Simulation summary

Zn2SSe in R3m, no. 160 was studied in PBE+D3(BJ), where its C33 equals 126.0 GPa and its C44 equals 25.72 GPa.

Be3HgO4 in I-42m, no. 121 was studied in r2SCAN+rVV10, where its C33 equals 226.7 GPa, its C44 equals 94.67 GPa, its Poisson's ratio (Voigt–Reuss–Hill average) equals 0.308, its polycrystalline P-wave velocity equals 6.544 km/s, its polycrystalline transverse sound velocity equals 3.449 km/s and its Debye temperature from elastic wave velocities equals 553.7 K.

Within PBE, barium aluminum niobate in P4/mmm, no. 123 is found to have a C33 of 204.0 GPa and a C44 of 117.4 GPa.

Within PBEsol, KTiPBr2 in P-6m2, no. 187 is found to have a C33 of 79.31 GPa, a C44 of 20.78 GPa and a Poisson's ratio (Voigt–Reuss–Hill average) of 0.404.

PbGe3 in P-4m2, no. 115 was studied in r2SCAN+rVV10, where its C33 equals 87.21 GPa, its C44 equals 38.58 GPa, its Poisson's ratio (Voigt–Reuss–Hill average) equals 0.260, its polycrystalline P-wave velocity equals 3.841 km/s, its polycrystalline transverse sound velocity equals 2.187 km/s and its Debye temperature from elastic wave velocities equals 242.0 K.

Within LDA, CdZnS2 in P3m1 is found to have a C33 of 137.2 GPa, a C44 of 21.12 GPa, a Poisson's ratio (Voigt–Reuss–Hill average) of 0.345, a polycrystalline P-wave velocity of 4.728 km/s, a polycrystalline transverse sound velocity of 2.297 km/s and a Debye temperature from elastic wave velocities of 276.7 K.

Within PBEsol, FeAl2 in I4/mmm, no. 139 (on the lattice of RuAl2) is found to have a C33 of 175.3 GPa, a C44 of 127.2 GPa, a Poisson's ratio (Voigt–Reuss–Hill average) of 0.190, a polycrystalline P-wave velocity of 6.915 km/s, a polycrystalline transverse sound velocity of 4.279 km/s and a Debye temperature from elastic wave velocities of 587.3 K.

Within PBEsol, Ru2NiSi6 in I4/mmm, no. 139 is found to have a C33 of 217.8 GPa and a C44 of 72.61 GPa.

Within PBE, rutile stannic oxide is found to have a C33 of 374.2 GPa, a C44 of 84.38 GPa, a Poisson's ratio (Voigt–Reuss–Hill average) of 0.289, a polycrystalline P-wave velocity of 6.545 km/s, a polycrystalline transverse sound velocity of 3.565 km/s and a Debye temperature from elastic wave velocities of 508.6 K. Measurements on SnO2 (P42/mnm) find a C33 of 449.6 GPa (single crystal), a C44 of 103 GPa (single crystal, ultrasonic pulse superposition), a Poisson's ratio of 0.29 (298 K), a longitudinal speed of sound of 6.91 km/s (polycrystal, ultrasonic), a transverse speed of sound of 3.75 km/s (polycrystal, ultrasonic) and a Debye temperature of 570 K.

BaPbSn2O6 in P4/mmm was studied in PBEsol, where its C33 equals 290.2 GPa, its C44 equals 84.97 GPa, its Poisson's ratio (Voigt–Reuss–Hill average) equals 0.259, its polycrystalline P-wave velocity equals 5.824 km/s, its polycrystalline transverse sound velocity equals 3.322 km/s and its Debye temperature from elastic wave velocities equals 458.8 K.

CsYMoWO8 in P3m1, no. 156 was studied in PBE, where its C33 equals 16.21 GPa, its C44 equals 9.69 GPa, its Poisson's ratio (Voigt–Reuss–Hill average) equals 0.240, its polycrystalline P-wave velocity equals 3.022 km/s, its polycrystalline transverse sound velocity equals 1.767 km/s and its Debye temperature from elastic wave velocities equals 206.3 K.

Ti2Si3C5 in P3m1, no. 156 was studied in PBEsol, where its C33 equals 358.5 GPa, its C44 equals 55.50 GPa, its Poisson's ratio (Voigt–Reuss–Hill average) equals 0.302, its polycrystalline P-wave velocity equals 9.483 km/s, its polycrystalline transverse sound velocity equals 5.051 km/s and its Debye temperature from elastic wave velocities equals 748.3 K.

Within PBEsol, Cd2SSe in R3m is found to have a C33 of 89.71 GPa and a C44 of 13.94 GPa.

Within PBEsol, Li7SbO6 in R3, no. 146 is found to have a C33 of 167.6 GPa, a C44 of 71.40 GPa, a Poisson's ratio (Voigt–Reuss–Hill average) of 0.244, a polycrystalline P-wave velocity of 7.032 km/s, a polycrystalline transverse sound velocity of 4.090 km/s and a Debye temperature from elastic wave velocities of 644.1 K.

Within RPBE, silver hydrogen fluoride in R-3m, no. 166 is found to have a C33 of 42.28 GPa and a C44 of 0.94 GPa.

MoSiAs in P4/nmm, no. 129 was studied in PBE, where its C33 equals 268.6 GPa, its C44 equals 87.28 GPa, its Poisson's ratio (Voigt–Reuss–Hill average) equals 0.278, its polycrystalline P-wave velocity equals 6.199 km/s, its polycrystalline transverse sound velocity equals 3.438 km/s and its Debye temperature from elastic wave velocities equals 456.6 K.

MoSTe in P63mc, no. 186 was studied in PBE+D3(BJ), where its C33 equals 79.38 GPa, its C44 equals 27.53 GPa and its Poisson's ratio (Voigt–Reuss–Hill average) equals 0.195.

In2AlSb3 in I-4m2, no. 119 was studied in PBEsol, where its C33 equals 66.97 GPa, its C44 equals 30.16 GPa, its Poisson's ratio (Voigt–Reuss–Hill average) equals 0.283, its empirical-model Hv equals 3.561 GPa, its polycrystalline P-wave velocity equals 3.877 km/s and its polycrystalline transverse sound velocity equals 2.132 km/s.

Within PBEsol, SrCaO2 in R-3m, no. 166 (at 4 GPa) is found to have a C33 of 220.6 GPa and a C44 of 88.61 GPa.

GeScInTe4 in R3m, no. 160 was studied in LDA, where its C33 equals 58.90 GPa and its C44 equals 3.70 GPa.

TeMoO6 in P4mm, no. 99 was studied in PBE, where its C33 equals 316.1 GPa, its C44 equals 60.72 GPa, its Poisson's ratio (Voigt–Reuss–Hill average) equals 0.234, its polycrystalline P-wave velocity equals 7.906 km/s, its polycrystalline transverse sound velocity equals 4.656 km/s and its Debye temperature from elastic wave velocities equals 636.9 K.

In2GaAlN4 in P3m1, no. 156 was studied in PBE, where its C33 equals 289.8 GPa and its C44 equals 58.20 GPa.

lithium scandium tetrafluoride in R-3m, no. 166 was studied in PBE, where its C33 equals 76.32 GPa, its C44 equals 32.11 GPa, its Poisson's ratio (Voigt–Reuss–Hill average) equals 0.335, its polycrystalline P-wave velocity equals 5.572 km/s, its polycrystalline transverse sound velocity equals 2.775 km/s and its Debye temperature from elastic wave velocities equals 410.8 K.

ScAlN2 in P4/mmm, no. 123 was studied in rSCAN, where its C33 equals 412.7 GPa and its C44 equals 219.6 GPa.